First-principles data

orthorhombic MnFeNi in Fmm2, No. 42 / MEAM (force field) / VRH shear modulus G 53.76 GPa / isotropic Young's modulus in the Voigt–Reuss–Hill (VRH) scheme 145.2 GPa / Poisson's ratio (Voigt–Reuss–Hill average) 0.350 / v_L (polycrystal) 5.406 km s⁻¹ / aggregate shear-wave velocity V_S 2.598 km s⁻¹ / Debye temperature Θ_D from the average sound velocity 382.2 K [observed: MnFeNi (alloy, Fm-3m): shear modulus = 76.1 GPa (293 K)]
orthorhombic Zn3S2Se in Imm2, No. 44, under biaxial strain of -3% in the (010) plane / PBEsol / cell length a 3.739 angstrom / lattice parameter b 11.86 angstrom / unit-cell parameter c 5.285 angstrom / ρ 4.808 g/cc / average nearest-neighbor distance 2.313 angstrom / shortest bond length from Zn to its first coordination sphere 2.295 angstrom